Calculated properties

According to r2SCAN, the (012) surface of Sc2CuGe (space group P21/m) has an E<sub>vac</sub> − E<sub>F</sub> of 3.9 eV.
According to derived from HSE06, and from the study of doping limits (r²SCAN, against HSE06's band edges), FeSi-type osmium monosilicide (space group P2<sub>1</sub>3, no. 198) has an energy span from the hole-doping limit to the electron-doping limit of 1.63 eV.
At the r2SCAN level, Hf3TaC4 (space group R-3m) shows a net magnetization of 0.0 μB per atom.
When SrAg2SiS4 (I-42m) is measured, the band gap is 2.08 eV (tetragonal Ag2BaGeS4 type, powder, diffuse reflectance). According to HSE06, SrAg<sub>2</sub>SiS<sub>4</sub> (space group I-42m, no. 121) has a calculated band gap of 1.7 eV.
At the r²SCAN+rVV10 level, the (001) surface plane of NbS<sub>2</sub>ICl (space group P-1, no. 2) shows a specific surface energy of 0.1 J/m².
According to r²SCAN+rVV10, eta2-CuAl (space group C2/m) has a net magnetization of 0.0 μB per atom.
Measurements on NbSi2 (P6222) find a bulk modulus of 191.5 GPa (single crystal, resonant ultrasound spectroscopy). At the LDA level, C40 niobium disilicide shows a K<sub>0</sub> of 193 GPa.
At the r2SCAN level, the (112) surface of LaZn2Al2 (space group I4/mmm) (remark: on (112), C next to Al, O to Al and La) shows a dissociation barrier of adsorbed CO<sub>2</sub> (r2SCAN) of 0.45 eV.
At the r²SCAN+rVV10 level, potassium manganese arsenide (KMnAs) (space group P4/nmm, no. 129) shows a volume per atom of 24 Å³/atom.
According to r2SCAN, the Sr-Pd-Zn compound SrPd<sub>2</sub>Zn<sub>4</sub> (space group P4<sub>2</sub>/mnm, no. 136) has a crystallographic density D<sub>x</sub> of 7.57 g/cm3, an energy above the convex hull of competing phases of 6 meV atom⁻¹, an E<sub>coh</sub> of 2.77 eV atom⁻¹ and a total DOS at the Fermi energy of 0.30 per eV per atom.
According to r2SCAN, the (10-1) surface plane of hafnium iron silicide (Hf<sub>3</sub>FeSi<sub>3</sub>) (space group C2/m, no. 12) has an E<sub>vac</sub> − E<sub>F</sub> of 3.8 eV.
At the r2SCAN level, the Sr-Pd-Bi compound Sr<sub>2</sub>Pd<sub>2</sub>Bi (space group Immm, no. 71) shows an E<sub>form</sub> of -0.8 eV atom⁻¹.
According to r2SCAN, 6H-SrMnO3 (space group P63/mmc) has a volume per atom of 11 Å³/atom.
According to r2SCAN, K<sub>2</sub>Mg<sub>2</sub>Si<sub>2</sub>O<sub>7</sub> (space group P-31m, no. 162) has a volume per atom of 11 Å³/atom.
According to r2SCAN, Co<sub>9</sub>Ge<sub>4</sub>B<sub>2</sub> (space group I-42m, no. 121) has a K<sub>0</sub> of 207 GPa.
According to r2SCAN, a neutral Bi vacancy in BaPdBi (space group P-6m2) has a change in net spin moment caused by a single vacancy of 0.00 μB.
According to the study of a defect (r²SCAN, against HSE06's band edges, with one trapped carrier's self-interaction removed), a missing Ca atom in calcium hafnium oxide (Ca<sub>6</sub>HfO<sub>8</sub>) (space group Fm-3m, no. 225) has an energy of formation of the defect with the Fermi energy at the gap centre, in the growth limit that favours it of 0.54 eV.
According to r²SCAN+rVV10, La4ScTe5 (space group R-3m) has a volume per atom of 32 Å³/atom.
According to HSE06, VCd<sub>7</sub>Si<sub>8</sub>As<sub>4</sub>P<sub>12</sub> (space group P1, no. 1) has a maximum local moment m<sub>max</sub> of 2.32 μB, a J<sub>s</sub> of 0.00 T and an energy by which FM order is favored over the best competing order of -8 meV per magnetic atom.
According to r²SCAN, for its lowest face, Zr4BN3 (space group Pm-3m) has a surface energy γ of 1.56 J/m² and a work function Φ of 2.88 eV.
According to r2SCAN, LaNi4Ga6 (space group P-6m2) has a K<sub>0</sub> of 125 GPa.
According to r2SCAN, hafnium boride (Hf<sub>3</sub>B<sub>4</sub>) (space group Immm, no. 71) has an elongation ratio of the Wulff shape of 1.03, an equilibrium morphology flatness of 1.29, a surface area fraction of the dominant form on the equilibrium crystal shape of 44.8 %, a ⟨γ⟩_Wulff of 2.67 J/m², an energy of formation of a 5 nm nanocrystal of -0.655 eV atom⁻¹ and a degree of sphericity of the equilibrium crystal habit of 0.92.
According to r2SCAN, potassium phosphide (K<sub>2</sub>P) (space group R-3m, no. 166) has a net magnetization of 0.0 μB per atom.
According to r²SCAN+rVV10, YSbS<sub>3</sub> (space group P2<sub>1</sub>/c, no. 14) has a crystallographic density D<sub>x</sub> of 4.10 g/cm3, an energy above the convex hull of competing phases of 79 meV atom⁻¹ and an E<sub>coh</sub> of 4.57 eV atom⁻¹.